CaAu₂O₄ (I4₁/a) was studied in Boltzmann equation in r2SCAN, where its coherence fraction κC/(κP + κC) at 300 K from r2SCAN BTE calculations equals 1.70 %, its lattice thermal conductivity anisotropy ratio κ_max/κ_min at 300 K (BTE, r2SCAN) equals 1.09, its κ_lat along the lowest-conductivity axis (T = 300 K, BTE, r²SCAN) equals 10.98 W m-1 K-1, its mean relative spectral width of the phonon modes at 300 K from Boltzmann transport theory at the r²SCAN level equals 1.06 % and its lattice thermal conductivity (κxx + κyy + κzz)/3 at 300 K in r2SCAN equals 11.32 W m-1 K-1.
Within Boltzmann equation in r2SCAN+rVV10, Na₂ZnSe₂ (Ibam) is found to have a coherence fraction κC/(κP + κC) at 300 K from r2SCAN BTE calculations of 14.43 %, a lattice thermal conductivity anisotropy ratio κ_max/κ_min at 300 K (BTE, r2SCAN) of 1.48, a κ_lat along the lowest-conductivity axis (T = 300 K, BTE, r²SCAN) of 1.04 W m-1 K-1, a mean relative spectral width of the phonon modes at 300 K from Boltzmann transport theory at the r²SCAN level of 5.19 % and a Tr(κL)/3 at 300 K from DFT (r2SCAN) and the Boltzmann transport equation of 1.31 W m-1 K-1.
Within Boltzmann equation in r2SCAN, zinc-blende AlAs (F-43m) is found to have a coherence fraction κC/(κP + κC) at 300 K from r2SCAN BTE calculations of 0.32 %, a lattice thermal conductivity anisotropy ratio κ_max/κ_min at 300 K (BTE, r2SCAN) of 1.00, a κ_lat along the lowest-conductivity axis (T = 300 K, BTE, r²SCAN) of 101.92 W m-1 K-1, a r2SCAN average phonon linewidth-to-frequency ratio at 300 K of 0.3 % and a lattice thermal conductivity (κxx + κyy + κzz)/3 at 300 K in r2SCAN of 101.92 W m-1 K-1. When it is measured, the thermal conductivity is 0.8 W/(cm K) (zincblende).
Within Boltzmann equation in r2SCAN+rVV10, ilmenite-type NaNbO₃ is found to have a coherence fraction κC/(κP + κC) at 300 K from r2SCAN BTE calculations of 6.46 %, a lattice thermal conductivity anisotropy ratio κ_max/κ_min at 300 K (BTE, r2SCAN) of 2.03, a κ_lat along the lowest-conductivity axis (T = 300 K, BTE, r²SCAN) of 3.32 W m-1 K-1, a mean relative spectral width of the phonon modes at 300 K from Boltzmann transport theory at the r²SCAN level of 2.41 % and a mean phonon thermal conductivity κph at 300 K calculated using r2SCAN with van der Waals corrections of 5.61 W m-1 K-1.
Within Boltzmann equation in r2SCAN, spinel ZnSc₂S₄ is found to have a coherence fraction κC/(κP + κC) at 300 K from r2SCAN BTE calculations of 3.75 %, a lattice thermal conductivity anisotropy ratio κ_max/κ_min at 300 K (BTE, r2SCAN) of 1.00, a κ_lat along the lowest-conductivity axis (T = 300 K, BTE, r²SCAN) of 9.05 W m-1 K-1, a mean relative spectral width of the phonon modes at 300 K from Boltzmann transport theory at the r²SCAN level of 1.52 % and a lattice thermal conductivity (κxx + κyy + κzz)/3 at 300 K in r2SCAN of 9 W m-1 K-1.
Within Boltzmann equation in r2SCAN+rVV10, NaInS₂ (R-3m) is found to have a coherence fraction κC/(κP + κC) at 300 K from r2SCAN BTE calculations of 5.09 %, a lattice thermal conductivity anisotropy ratio κ_max/κ_min at 300 K (BTE, r2SCAN) of 1.77, a κ_lat along the lowest-conductivity axis (T = 300 K, BTE, r²SCAN) of 2.14 W m-1 K-1, a mean relative spectral width of the phonon modes at 300 K from Boltzmann transport theory at the r²SCAN level of 3.17 % and a Tr(κL)/3 at 300 K from DFT (r2SCAN) and the Boltzmann transport equation of 3.24 W m-1 K-1.
Within Boltzmann equation in r2SCAN, ordered Mg₀.₅Hg₀.₅Te (R3m) is found to have a coherence fraction κC/(κP + κC) at 300 K from r2SCAN BTE calculations of 4.00 %, a lattice thermal conductivity anisotropy ratio κ_max/κ_min at 300 K (BTE, r2SCAN) of 1.53, a κ_lat along the lowest-conductivity axis (T = 300 K, BTE, r²SCAN) of 1.33 W m-1 K-1, a mean relative spectral width of the phonon modes at 300 K from Boltzmann transport theory at the r²SCAN level of 5.40 % and a lattice thermal conductivity (κxx + κyy + κzz)/3 at 300 K in r2SCAN of 1.8 W m-1 K-1.
Within Boltzmann equation in r2SCAN, Al2SnO4F2 (Pnma) is found to have a coherence fraction κC/(κP + κC) at 300 K from r2SCAN BTE calculations of 6.52 %, a lattice thermal conductivity anisotropy ratio κ_max/κ_min at 300 K (BTE, r2SCAN) of 1.17, a κ_lat along the lowest-conductivity axis (T = 300 K, BTE, r²SCAN) of 7.92 W m-1 K-1, a mean relative spectral width of the phonon modes at 300 K from Boltzmann transport theory at the r²SCAN level of 1.15 % and a lattice thermal conductivity (κxx + κyy + κzz)/3 at 300 K in r2SCAN of 8.42 W m-1 K-1.
Within Boltzmann equation in r2SCAN+rVV10, Ca2SnSe4 (Cmmm) is found to have a coherence fraction κC/(κP + κC) at 300 K from r2SCAN BTE calculations of 4.96 %, a lattice thermal conductivity anisotropy ratio κ_max/κ_min at 300 K (BTE, r2SCAN) of 2.09, a κ_lat along the lowest-conductivity axis (T = 300 K, BTE, r²SCAN) of 3.07 W m-1 K-1, a mean relative spectral width of the phonon modes at 300 K from Boltzmann transport theory at the r²SCAN level of 1.88 %, a Tr(κL)/3 at 300 K from DFT (r2SCAN) and the Boltzmann transport equation of 4.24 W m-1 K-1 and a mean phonon thermal conductivity κph at 300 K and 50 nm grain size calculated using r2SCAN with van der Waals corrections of 2.8 W m-1 K-1.
Ag2CuSbS4 (I-42m) was studied in Boltzmann equation in r2SCAN, where its coherence fraction κC/(κP + κC) at 300 K from r2SCAN BTE calculations equals 15.00 % and its r2SCAN average phonon linewidth-to-frequency ratio at 300 K equals 5.1 %.
Within Boltzmann equation in r2SCAN+rVV10, 1T-GeS2 (P-3m1) is found to have a coherence fraction κC/(κP + κC) at 300 K from r2SCAN BTE calculations of 1.00 %, a lattice thermal conductivity anisotropy ratio κ_max/κ_min at 300 K (BTE, r2SCAN) of 5.77, a κ_lat along the lowest-conductivity axis (T = 300 K, BTE, r²SCAN) of 2.10 W m-1 K-1, a mean relative spectral width of the phonon modes at 300 K from Boltzmann transport theory at the r²SCAN level of 2.40 % and a Tr(κL)/3 at 300 K from DFT (r2SCAN) and the Boltzmann transport equation of 8.78 W m-1 K-1.
Within Boltzmann equation in r2SCAN, RbPt₂Se₃ (R-3m) is found to have a coherence fraction κC/(κP + κC) at 300 K from r2SCAN BTE calculations of 4.85 %, a lattice thermal conductivity anisotropy ratio κ_max/κ_min at 300 K (BTE, r2SCAN) of 7.24, a κ_lat along the lowest-conductivity axis (T = 300 K, BTE, r²SCAN) of 0.45 W m-1 K-1, a r2SCAN average phonon linewidth-to-frequency ratio at 300 K of 1.0 % and a lattice thermal conductivity (κxx + κyy + κzz)/3 at 300 K in r2SCAN of 2.31 W m-1 K-1.
Within Boltzmann equation in r2SCAN, CsGaP (Immm) is found to have a coherence fraction κC/(κP + κC) at 300 K from r2SCAN BTE calculations of 3.58 % and a mean relative spectral width of the phonon modes at 300 K from Boltzmann transport theory at the r²SCAN level of 3.12 %.
K₂MgSnTe₄ (I-42m) was studied in Boltzmann equation in r2SCAN+rVV10, where its coherence fraction κC/(κP + κC) at 300 K from r2SCAN BTE calculations equals 4.72 %, its lattice thermal conductivity anisotropy ratio κ_max/κ_min at 300 K (BTE, r2SCAN) equals 2.22, its κ_lat along the lowest-conductivity axis (T = 300 K, BTE, r²SCAN) equals 0.90 W m-1 K-1, its mean relative spectral width of the phonon modes at 300 K from Boltzmann transport theory at the r²SCAN level equals 2.30 % and its Tr(κL)/3 at 300 K from DFT (r2SCAN) and the Boltzmann transport equation equals 1.27 W m-1 K-1.
Within Boltzmann equation in r2SCAN, fersmite (CaNb₂O₆) is found to have a coherence fraction κC/(κP + κC) at 300 K from r2SCAN BTE calculations of 14.00 %, a lattice thermal conductivity anisotropy ratio κ_max/κ_min at 300 K (BTE, r2SCAN) of 1.93, a κ_lat along the lowest-conductivity axis (T = 300 K, BTE, r²SCAN) of 2.98 W m-1 K-1, a mean relative spectral width of the phonon modes at 300 K from Boltzmann transport theory at the r²SCAN level of 2.00 % and a Tr(κL)/3 at 300 K from DFT (r2SCAN) and the Boltzmann transport equation of 3.96 W m-1 K-1.
Within Boltzmann equation in r2SCAN+rVV10, HfGeTe₄ (Cmc2₁) (remark: relaxed again to a volume 9% larger than its try's) is found to have a coherence fraction κC/(κP + κC) at 300 K from r2SCAN BTE calculations of 1.48 %, a lattice thermal conductivity anisotropy ratio κ_max/κ_min at 300 K (BTE, r2SCAN) of 6.65, a κ_lat along the lowest-conductivity axis (T = 300 K, BTE, r²SCAN) of 0.96 W m-1 K-1, a mean relative spectral width of the phonon modes at 300 K from Boltzmann transport theory at the r²SCAN level of 1.24 % and a Tr(κL)/3 at 300 K from DFT (r2SCAN) and the Boltzmann transport equation of 3.27 W m-1 K-1.
β-InSe (P6₃/mmc) was studied in Boltzmann equation in r2SCAN+rVV10, where its coherence fraction κC/(κP + κC) at 300 K from r2SCAN BTE calculations equals 0.00 %, its κL,max/κL,min (r2SCAN+vdW, 300 K) equals 7.2, its κ_lat along the lowest-conductivity axis (T = 300 K, BTE, r²SCAN) equals 1.66 W m-1 K-1, its mode-averaged phonon linewidth normalized by frequency at 300 K in r2SCAN with van der Waals corrections equals 0.9 % and its Tr(κL)/3 at 300 K from DFT (r2SCAN) and the Boltzmann transport equation equals 8.49 W m-1 K-1. In experiments on InSe (R3m), the thermal conductivity is 0.76 W/(m K) (along c, 295 K, time-domain thermoreflectance).
Within Boltzmann equation in r2SCAN+rVV10, V8O (P42/mnm) is found to have a coherence fraction κC/(κP + κC) at 300 K from r2SCAN BTE calculations of 1.00 % and a mean relative spectral width of the phonon modes at 300 K from Boltzmann transport theory at the r²SCAN level of 0.30 %.
W2SbAs3O12 (Pm) was studied in Boltzmann equation in r2SCAN, where its coherence fraction κC/(κP + κC) at 300 K from r2SCAN BTE calculations equals 6.72 %, its lattice thermal conductivity anisotropy ratio κ_max/κ_min at 300 K (BTE, r2SCAN) equals 1.79, its κ_lat along the lowest-conductivity axis (T = 300 K, BTE, r²SCAN) equals 4.01 W m-1 K-1, its mean relative spectral width of the phonon modes at 300 K from Boltzmann transport theory at the r²SCAN level equals 1.75 % and its Tr(κL)/3 at 300 K from DFT (r2SCAN) and the Boltzmann transport equation equals 5.18 W m-1 K-1.
scheelite HfGeO₄ was studied in Boltzmann equation in r2SCAN, where its coherence fraction κC/(κP + κC) at 300 K from r2SCAN BTE calculations equals 2.99 %, its lattice thermal conductivity anisotropy ratio κ_max/κ_min at 300 K (BTE, r2SCAN) equals 1.42, its κ_lat along the lowest-conductivity axis (T = 300 K, BTE, r²SCAN) equals 9.72 W m-1 K-1, its mean relative spectral width of the phonon modes at 300 K from Boltzmann transport theory at the r²SCAN level equals 1.08 % and its lattice thermal conductivity (κxx + κyy + κzz)/3 at 300 K in r2SCAN equals 12.5 W m-1 K-1.
Within Boltzmann equation in r2SCAN+rVV10, CdIn4As4Se (R3m) is found to have a coherence fraction κC/(κP + κC) at 300 K from r2SCAN BTE calculations of 1.39 %, a lattice thermal conductivity anisotropy ratio κ_max/κ_min at 300 K (BTE, r2SCAN) of 1.32, a κ_lat along the lowest-conductivity axis (T = 300 K, BTE, r²SCAN) of 8.18 W m-1 K-1, a mean relative spectral width of the phonon modes at 300 K from Boltzmann transport theory at the r²SCAN level of 1.41 % and a mean phonon thermal conductivity κph at 300 K calculated using r2SCAN with van der Waals corrections of 9.94 W m-1 K-1.
Within Boltzmann equation in r2SCAN, SrGaN (P4/nmm) is found to have a coherence fraction κC/(κP + κC) at 300 K from r2SCAN BTE calculations of 6.19 % and a r2SCAN average phonon linewidth-to-frequency ratio at 300 K of 4.3 %.
half-Heusler ZrNiSn (F-43m) was studied in Boltzmann equation in r2SCAN+rVV10, where its coherence fraction κC/(κP + κC) at 300 K from r2SCAN BTE calculations equals 0.68 %, its lattice thermal conductivity anisotropy ratio κ_max/κ_min at 300 K (BTE, r2SCAN) equals 1.00, its κ_lat along the lowest-conductivity axis (T = 300 K, BTE, r²SCAN) equals 18.44 W m-1 K-1, its mode-averaged phonon linewidth normalized by frequency at 300 K in r2SCAN with van der Waals corrections equals 0.5 % and its Tr(κL)/3 at 300 K from DFT (r2SCAN) and the Boltzmann transport equation equals 18.44 W m-1 K-1. Measurements on it find a thermal conductivity of 9 W/(m K) (half-Heusler, MgAgAs type, 298 K).
Within Boltzmann equation in r2SCAN+rVV10, Ag₂HgSiTe₄ (I-42m) is found to have a coherence fraction κC/(κP + κC) at 300 K from r2SCAN BTE calculations of 22.77 %, a lattice thermal conductivity anisotropy ratio κ_max/κ_min at 300 K (BTE, r2SCAN) of 1.20, a κ_lat along the lowest-conductivity axis (T = 300 K, BTE, r²SCAN) of 0.40 W m-1 K-1, a mean relative spectral width of the phonon modes at 300 K from Boltzmann transport theory at the r²SCAN level of 7.14 % and a mean phonon thermal conductivity κph at 300 K calculated using r2SCAN with van der Waals corrections of 0.50 W m-1 K-1.